Computed values

VSn (#166) by HSE06 → theoretical VBM–CBM gap 0.00 eV
Pd₅CdP (#123) by HSE06 → atomic volume 15.5 Å³/atom
In4NPAs2 (I-4) by GFN1-xTB (tight binding) → G_VRH 18.09 GPa, VRH-averaged elastic modulus E 49.35 GPa, elastic stiffness constant C11 79.92 GPa, elastic stiffness constant C12 51.92 GPa, elastic stiffness constant C13 51.28 GPa, elastic stiffness constant C33 74.54 GPa
YRu2Cu2C (P4/mmm) by HSE06 → incompressibility 182 GPa
GeSi₂ (#156), +1.2% uniaxial strain along [0001] by WC → atomic volume 21.1 Å³/atom
B35 iron germanide, -1.2% uniaxial strain along [1-100] by rev-vdW-DF2 → D(E) averaged from about 0.2 eV below to about 0.2 eV above EF 0.829 states/eV per atom, degree of spin polarisation around EF -47.77 %, largest single-site spin moment (m_max) 1.505 μB; vs expt.: unstrained FeGe (P6/mmm): ordered moment = 1.6 μB (single crystal, for Fe, 4.2 K, single-crystal neutron diffraction)
BaSe2Te (Cc) by DD-PBE0+SOC → theoretical lowest direct bandgap 2.288 eV
aluminum antimonide, +1.5% shear strain between [110] and [001] by HSE06 → theoretical lowest direct bandgap 2.192 eV, E_strained − E_unstrained 0.853 meV per atom, shear stress 0.621 GPa; vs expt.: unstrained AlSb (F-43m): smallest direct gap = 2.21 eV (298 K)
BaWF₆ (#225), -1% uniaxial strain along [001] by PBEsol → lowest optical-branch frequency at the BZ center (negative for an imaginary mode) -37.59 1/cm
Hg2Mg2S3Se (Pmm2) by r2SCAN+SOC → directional harmonic mean hole mass ⟨1/mh*⟩⁻¹ 0.407 m0
Sc₂GeSb₂Te₇ (#164) by r2SCAN+rVV10 → average electron effective mass 0.85 m0
gallium antimonide, +1.5% biaxial strain in the (110) plane by M05 → theoretical lowest direct bandgap 1.153 eV; vs expt.: unstrained GaSb (zinc blende, F-43m): band gap = 0.81 eV (0 K, temperature-dependent photoluminescence)
LiTaOsGe (#216), on the lattice of LiTaOsSi by PBEsol (remark: without LO-TO splitting) → top zone-centre optical mode 451 1/cm
Rb₂MgGeTe₄ (#121), +1.6% biaxial strain in the (100) plane by B3LYP → theoretical VBM–CBM gap 1.98 eV
InAlSb2 (R3m) by SevenNet-0 (machine-learned potential) → lowest optical-branch frequency at the BZ center (negative for an imaginary mode) 29.67 1/cm
GaSCl (#11), on the lattice of AlSCl by HSE06+D3 → average nearest-neighbor distance 2.181 Å, Ga-site bond length averaged over the 4 nearest neighbours 2.275 Å